compound, symmetry, system, expt., functional, volume [Å³/atom]
GaAl2N2As, P3m1, -, -, DFT (PBEsol), 13.9
BaAg2GeS3Se, P2_1, -, -, HSE06 hybrid DFT, 24.9
Hf4CrCN4, I4mm, -, -, DFT (PBEsol), 11.1
CaPd4O8, R-3m, -1.5% (0001) biaxial strain, -, r2SCAN meta-GGA, 14.0
Y4Hf2As5P, Cm, -, -, MACE-MPA-0 (machine-learned potential), 22.5
Sr2AuAsO6, C2/m, -1.5% (010) biaxial strain, -, HSE06 hybrid DFT, 12.9
CaTaNO2, Imma, -, -, HSE06 hybrid DFT, 12.8
PbTi2ZrO6, Fm-3m, at 8 GPa, -, DFT (PBEsol), 11.2
Mn2Fe3Co5, P4/mmm, -, -, MEAM (force field), 11.5
RePd2Co, I4/mmm, -, -, DFT (PBEsol), 13.2
brownmillerite barium indium oxide, -, [010] axis strained uniaxially by +2%, unstrained Ba2In2O5 (Ima2): volume = 16.97 Å³/atom (diffraction), r2SCAN meta-GGA, 17.2
Ir3Sn4, R-3m, -, -, optPBE-vdW, 21.2
La6Co2Pd, P-31m, P-31m order with 67% unlike pairs, -, BEEF-vdW, 32.4
Ga7P2As3Sb2, Cm, -, -, PET-OMat-S (machine-learned potential), 24.6
K3AlF6 (tripotassium hexafluoroaluminate), I4/mmm, -, -, HSE06 hybrid DFT, 17.2
In4Ga2Te3Se3, P3m1, +2.4% biaxial strain in the (0001) plane, -, rev-vdW-DF2, 32.0
RbKNaP, P6_3mc, -, -, SevenNet-l3i5 (machine-learned potential), 33.1
NaRhS2, R3m, -, -, HSE06 hybrid DFT, 17.8
stannite Cu2CdGeSe4, I-42m, -, -, HSE06 hybrid DFT, 23.4
Co2Pt2NiAl5, Amm2, [010] axis strained uniaxially by +1.2%, -, DFT (PBEsol), 12.7
BaRuO3 (barium ruthenium trioxide), P6_3mc, -3% (10-10) biaxial strain, unstrained BaRuO3 (R-3m): volume = 13.78 Å³/atom (diffraction), r2SCAN meta-GGA, 13.9
In4AlPBi4, Imm2, -, -, DFT (PBEsol), 33.6
Al4CN2S, I-42m, -, -, HSE06 hybrid DFT, 12.6
Pb4SnSe2Te3, Imm2, -, -, GFN1-xTB (tight binding), 27.6
RuPd3, Pm-3m, -, -, r2SCAN meta-GGA, 14.6
K2Rb2TeSe, Imma, -, -, MACE-MPA-0 (machine-learned potential), 45.7
Ga2Al4As3Bi3, P3m1, -, -, DFT (PBEsol), 27.2
Ta3Nb2CrC6, P3m1, -, -, PET-OMat-S (machine-learned potential), 10.9
Sc2IrAgAl4, Amm2, -0.5% (010) biaxial strain, -, DFT (PBEsol), 17.2
Zn3Sb2, C2/m, -1.2% biaxial strain in the (010) plane, -, DFT (PBEsol), 24.0
RuCo2NiRh2Al6, Pmm2, -, -, PET-OMat-S (machine-learned potential), 12.7
PbBi2S4, R-3m, -, PbBi2S4 (Pnma): volume = 24.86 Å³/atom (diffraction), rev-vdW-DF2, 26.2